chalcopyrite AlAgTe2 by r²SCAN+rVV10 => unit-cell parameter a 6.344 Å, c 12.019 Å [experiment: a = 6.309, c = 11.85 Å (chalcopyrite, 298 K)]
Mo2FeRbO8 (P-3m1) by RPBE (remark: the highest polar mode's) => ωTO(Γ) 911 1/cm
fluorite ThO2 by vdW-DF-cx => bulk modulus B 201 GPa [experiment: bulk modulus = 193 GPa (298 K)]
CeB6 (Pm-3m) by BLYP => local spin moment on Ce 0.86 μ_B [experiment: ordered moment = 0.7 μB (CaB6 type, for Ce, 1.3 K)]
Ga2BaSi2O8 (C2/c) by r²SCAN+D3 => static relative permittivity 7.9 [experiment: Ga2BaSi2O8 (phase not stated): static permittivity = 7.6 (ceramic, microwave frequency)]
spessartine (Al2Mn3Si3O12) by PBE+U => unit-cell parameter a 11.763 Å [experiment: a = 11.62 Å (spessartine)]
RbH2PO4 (I-42d) by revPBE+D3 => mean atomic volume 13.2 Å³ per atom [experiment: RbH2PO4 (Fdd2): volume = 13.04 Å³/atom (diffraction)]
brannerite-type V2MgO6 (C2/m) by B3LYP (remark: it relaxed far from the starting structure) => theoretical band gap 4.43 eV
vacancy-ordered double perovskite Rb2TeBr6 by LAK => unit-cell parameter a 10.833 Å [experiment: a = 10.713 Å (X-ray diffraction)]
scheelite WSrO4 by GGA-PBE (remark: without LO-TO splitting) => highest-frequency Γ mode without LO–TO splitting 899 1/cm [experiment: highest zone-centre phonon = 921 cm⁻¹ (room-temperature Raman scattering)]
NiLuSi3 (Cmmm) by GGA-PBEsol => mean atomic volume 15.4 Å³ per atom
half-Heusler BiPdEr by LAK => shear modulus (isotropic average) 36.3 GPa, polycrystalline elastic modulus E 93.8 GPa, polycrystalline Poisson's ratio ν 0.293, C11 117 GPa, C12 55.1 GPa, C13 55.1 GPa [experiment: Young's modulus = 110 GPa (half-Heusler, polycrystal, spark plasma sintered, PEM)]